When AuNaTe4 in P2/c is calculated with LAK, the calculated Eg^dir is 1.088 eV.
When monoclinic Br4Cl2LaSc in Pm, No. 6 (+1.5% uniaxial strain along [001]) is calculated with DFT (PBEsol) (remark: doubtful: it relaxed to a cell whose proportions differ from the given one's by over 8%), the me* is 1.89 mₑ.
When rhombohedral sodium cobalt oxide (NaCoO2) in R3m, No. 160 is calculated with DFT (PBEsol), the ΔHf is -1.37 eV per atom.
We ran DFT (r2SCAN) on cubic Co2NiTe4 in Fd-3m, No. 227 and found that its average DOS within approximately ±0.4 eV of the Fermi level is 0.418 states/eV per atom.
When monoclinic AlGa2N6Y3 in Cm, No. 8 is calculated with SevenNet-l3i5+D3(BJ) (machine-learned potential), the volume is 14.3 A^3/atom.
We ran DFT (r2SCAN) on trigonal HfN3NbTi in P3m1, No. 156 and found that its a is 3.106 angstrom, its length of lattice vector c is 7.626 angstrom, its ρ is 9.415 g/cm3 and its average distance from each atom to its closest neighbor is 2.175 angstrom.
We ran MACE-MPA-0 (machine-learned potential) on CaZnO2 in R3m and found that its G_VRH is 21.04 GPa, its polycrystalline Young's modulus (Hill) is 58.49 GPa, its elastic modulus C11 is 130.3 GPa, its elastic modulus C12 is 73.40 GPa, its elastic modulus C13 is 58.51 GPa and its elastic modulus C33 is 153.5 GPa.
When rhombohedral magnesium tin nitride (MgSnN2) in R3m, No. 160 (+3% uniaxial strain along [0001]) is calculated with revPBE+D3(BJ), the E(ε) − E(0) is 8.053 meV/atom and the uniaxial stress σ (positive in tension) is 6.255 GPa.
We ran DFT (PBEsol) on tetragonal As2In6P3Sb in P-4m2, No. 115 and found that its lowest optical phonon frequency at Γ (imaginary shown as negative) is 34.77 cm⁻¹.
When cubic Ge7Ni16Ti6 in Fm-3m, No. 225 (+3.6% biaxial strain in the (110) plane, other dimensions held) is calculated with DFT (PBEsol), the average distance from each atom to its closest neighbor is 2.421 angstrom, the minimum distance from Ti to its nearest neighbors is 2.668 angstrom and the longest center-to-vertex distance in the Ti coordination polyhedron is 3.456 angstrom.
We ran DFT (PBE) on hexagonal AgAl2SbSn2 in P-6m2, No. 187 (at 6 GPa) and found that its volume is 21.1 A^3/atom.
We ran HSE06@PBE on tetragonal AlGa2P3 in I-4m2, No. 119 (+1% uniaxial strain along [100]) and found that its calculated Eg^dir is 2.420 eV.
We ran DFT (LDA) on SrAl4 in I4/mmm (-0.8% biaxial strain in the (100) plane) and found that its average DOS within approximately ±0.2 eV of the Fermi level is 0.252 states/eV per atom, its E(ε) − E(0) is 0.924 meV/atom and its mean in-plane normal stress in the tension-positive convention is -0.866 GPa.
When orthorhombic germanium monosulfide (GeS) in Cmcm, No. 63 is calculated with TPSS (remark: doubtful: it includes the strain energy of another functional's geometry), the ΔHf is -0.29 eV per atom. In experiments on GeS (orthorhombic, Pnma), the formation enthalpy is -69 kJ/mol, or -0.358 eV/atom.
We ran DFT (PBE) on LaYScAlO6 in R3 (+1.6% biaxial strain in the (10-10) plane) and found that its volume is 12.3 A^3/atom.
When monoclinic Cd2HgMgTe4 in Cm, No. 8 (+2.4% uniaxial strain along [001], other dimensions held) is calculated with PBE+D3(BJ), the calculated band gap is 0.65 eV.
When trigonal S6SnTaZr in P3m1, No. 156 (at 4 GPa) is calculated with DFT (LDA), the volume is 18.7 A^3/atom.
When Li3SbO4 in I4/mmm (+0.8% biaxial strain in the (001) plane) is calculated with DFT (PBEsol), the lattice strain perpendicular to the (001) planes is -0.738 %.
When B2 AuZn in Pm-3m is calculated with DFT (PBEsol), the volume is 15.2 A^3/atom. Experimentally, it has a volume of 15.58 Å³/atom (diffraction).
When B3 beryllium sulfide (+0.75% uniaxial strain along [001]) is calculated with DFT (PBEsol), the calculated band gap is 2.88 eV. Experiment gives unstrained BeS (F-43m) a band gap of 5.5 eV.
We ran PBE+D2 on ScCu2InO4 in C2/m (+1.5% uniaxial strain along [001]) (remark: doubtful) and found that its harmonic mean of the directional hole effective masses is 3.642 mₑ.
We ran DFT (r2SCAN) on monoclinic CN2Zr3 in C2/m, No. 12 (C2/m order with 50% unlike pairs) (remark: doubtful: it includes the strain energy of another functional's geometry) and found that its relative energy vs. the C2/m ordering with 44% heteroatomic pairs is 1.443 meV/atom.
When cubic AgCl6CsKSb in F-43m, No. 216 is calculated with DFT (r2SCAN), the me* is 0.36 mₑ.
When hexagonal gold(I) iodide (AuI) in P6_3mc, No. 186 is calculated with DFT (PBE) (remark: without LO-TO splitting), the top zone-centre optical mode is 117 cm⁻¹.
We ran rSCAN on tetragonal tungsten digermanide (WGe2) in I4/mmm, No. 139 and found that its average DOS within approximately ±0.2 eV of the Fermi level is 0.221 states/eV per atom and its average electron speed at the Fermi level is 4.729 10⁵ m/s.
We ran PET-MAD-S 1.6 (machine-learned potential) on monoclinic CuGaO8W2 in P2, No. 3 (-3.6% uniaxial strain along [001], other dimensions held) and found that its E(ε) − E(0) is 13.57 meV/atom and its uniaxial stress σ (positive in tension) is -11.69 GPa.
When triclinic GeInO7ScSi in P1, No. 1 (+2.4% biaxial strain in the (001) plane, other dimensions held) is calculated with DFT (PBEsol), the harmonic mean of the directional hole effective masses is 2.145 mₑ and the mean in-plane normal stress in the tension-positive convention is 7.068 GPa.
When rock-salt magnesium selenide in Fm-3m, No. 225 is calculated with GW (G0W0 from PBE), the calculated band gap is 2.92 eV. As measured, MgSe (zinc blende, F-43m) has a band gap of 4.05 eV (300 K).
When tetragonal N3Nb2Ti in I4/mmm, No. 139 is calculated with SevenNet-0 (machine-learned potential), the bulk modulus B0 is 282 GPa.
We ran DFT (PBEsol) on trigonal CGa2S in P3m1, No. 156 and found that its lowest optical phonon frequency at Γ (imaginary shown as negative) is 99.06 cm⁻¹, its mean high-frequency relative permittivity is 8.212 and its long-wavelength index of refraction (isotropic average) is 2.866.
We ran DFT (PBE) on tetragonal ordered Sn0.25Si0.75 in P-4m2, No. 115 (+2% biaxial strain in the (110) plane, other dimensions held) and found that its calculated Eg^dir is 0.434 eV.
We ran HSE06@PBE on a 2D slab of bismuth telluride (Bi2Te3) and found that its calculated band gap is 1.50 eV.